We ran DFT (PBEsol) on Mg3Zn3S2Se4 in Cm (+2% uniaxial strain along [010]) and found that its cell volume per atom is 23.2 Å³/atom. We ran PET-MAD-S 1.6 (machine-learned potential) on HgLi2Cl4 in #121 (external pressure of 0.5 GPa) and found that its cell volume per atom is 23.8 Å³/atom. We ran r2SCAN+rVV10 on Hf2GeS4Se2 in Cm (-1.5% uniaxial strain along [010]) and found that its cell volume per atom is 23.1 Å³/atom. We ran DFT-LDA on Cd2YSbO6 in #146 and found that its cell volume per atom is 12.8 Å³/atom. When MgB2GeO6 in R-3 (+4.5% biaxial strain in the (11-20) plane) is calculated with DFT (PBEsol), the cell volume per atom is 9.4 Å³/atom. We ran Stillinger-Weber (force field) on ordered HgS0.25Te0.75 in #160 and found that its cell volume per atom is 31.3 Å³/atom. We ran PET-OMAD-S (machine-learned potential) on Ga2PdPt3Y2 in #156 and found that its cell volume per atom is 18.3 Å³/atom. When Zn2SCl2 in P-3m1 is calculated with PET-OMat-S+D3(BJ) (machine-learned potential), the cell volume per atom is 19.2 Å³/atom. When CaGaP in P4/nmm is calculated with PBEsol+D3(BJ), the cell volume per atom is 21.6 Å³/atom. When HgCd4SeTe4 in #119 is calculated with r2SCAN+rVV10+SOC, the cell volume per atom is 33.2 Å³/atom. When SF6 in #229 (external pressure of 8 GPa) is calculated with CHGNet 0.3.0+D3(BJ) (machine-learned potential), the cell volume per atom is 11.3 Å³/atom. When SF6 (C2/m) at ambient pressure is measured, the volume is 12.64 Å³/atom (diffraction). When ordered Mg0.75Zn0.25O in #123 is calculated with DFT-LDA, the cell volume per atom is 9.1 Å³/atom.